PET-MAD-S 1.6 (machine-learned potential) run on tetragonal PbTiO₃, +1.6% (001) biaxial strain finished: mean atomic volume = 12.9 Å^3/atom; vs experiment: unstrained PbTiO3 (P4mm): volume = 12.66 Å³/atom (90 K, diffraction)
r2SCAN meta-GGA run on Zr₃Al₃C₅ [P6₃/mmc], [0001] axis strained uniaxially by +1% finished: mean atomic volume = 12.3 Å^3/atom
PET-OMAD-S (machine-learned potential) run on RuCuAg [I4mm] finished: mean atomic volume = 13.8 Å^3/atom
PET-MAD-S 1.6 (machine-learned potential) run on TaZn2 [P63/mmc], -1% biaxial strain in the (0001) plane finished: mean atomic volume = 14.4 Å^3/atom